DFT results

1. NaCl, (110) thin film, about 8 Å thick: PBE+rVV10L E$_{vac}$ − E$_{CBM}$ 2.1 eV
2. (11-20) rhombohedral ScAlO$_{3}$ surface (#161), 10.1 Å film: rigid-ion Morse (force field) surface energy 2.1 J/m2
3. tetragonal NbZrO$_{4}$ (#115): DFT (PBEsol) cell parameter a 3.559 angstrom, unit-cell parameter c 5.060 angstrom
4. zinc-blende InSb (F-43m), P substituting for Sb, 1 in 16: PET-MAD-S 1.6 (machine-learned potential) energy of substitution 0.0 eV
5. Zn2SeTe (P3m1), Cd substituting for Zn (next to 3 Se and 1 Te), 1 in 18: WC (remark: doubtful: it includes the strain energy of another functional's geometry) energy of substitution 0.1 eV
6. (111) antifluorite Li$_{2}$S surface (#225), 9.9 Å film: DFT (PBE) valence band maximum below the vacuum level 4.7 eV
7. KO4Cl (Pnma), (001) surface, 3.7 Å film: DFT (PBE) ⟨d$_{NN}$⟩ 1.695 angstrom, z$_{max}$ − z$_{min}$ of the slab's atomic positions 2.718 angstrom, minimum distance between any two atoms 1.457 angstrom
8. (100) orthorhombic BiInO$_{3}$ surface (#62), 12.2 Å film: DFT (PBE) valence band maximum below the vacuum level 5.8 eV
9. GeSb2Se4 (R3m): HSE06 hybrid DFT (remark: doubtful: the step to a band edge, which was taken from another method's bands, may not hold here) computed direct gap E$_{g}$,dir 0.350 eV
10. GeSb$_{2}$SeTe$_{3}$, neutral Sb vacancy ($\mathrm{V_{Sb}}$) (next to 3 Se and 3 Te) in a sheet, 28-atom cell: DFT (PBEsol) computed maximum gap around the Fermi energy 0.343 eV, computed electronic gap between occupied and empty levels 0.000 eV
11. hexagonal BiTeCl (#186), isolated sheet, 2 layers: HSEsol computed direct gap E$_{g}$,dir 1.675 eV [lab value: bulk BiTeCl (polar hexagonal layered, P63mc): band gap 0.7 eV (optical spectroscopy)]
12. (10-10) rhombohedral HfTaC$_{2}$ surface (#166), 5.6 Å film: DFT (PBE) ⟨d$_{NN}$⟩ 2.078 angstrom, z$_{max}$ − z$_{min}$ of the slab's atomic positions 4.442 angstrom, minimum distance between any two atoms 1.985 angstrom